r2SCAN run on rhombohedral ordered AlP0.5As0.5 (space group #160) finished: CBM effective mass = 0.32 m0
LDA run on hexagonal LaYSc2O6 (space group #187), 2/2 superlattice (remark: doubtful: the result may have an error that comes from the set-up or the analysis) finished: CBM effective mass = 1.00 m0
PBE+D3 run on trigonal ordered Al0.5Ga0.5As (space group #156), 3/3 superlattice finished: CBM effective mass = 0.10 m0
PBEsol run on rhombohedral ordered In0.5Al0.5ScO3 (space group #146) finished: CBM effective mass = 0.49 m0
PBEsol run on orthorhombic Al3PSbAs (space group #25), 1/1 superlattice finished: CBM effective mass = 0.24 m0
PBEsol run on hexagonal HfSiC2 (space group #186) finished: CBM effective mass = 0.48 m0
revPBE run on tausonite (SrTiO3) finished: CBM effective mass = 0.56 m0 [observed: electron mass 1.5 mₑ (a cyclotron mass, at a low temperature, by quantum oscillations, on electron-doped single crystals)]
PBE run on monoclinic MgCdPbZnTe4 (space group #8), 1/1 superlattice (remark: doubtful) finished: CBM effective mass = 0.38 m0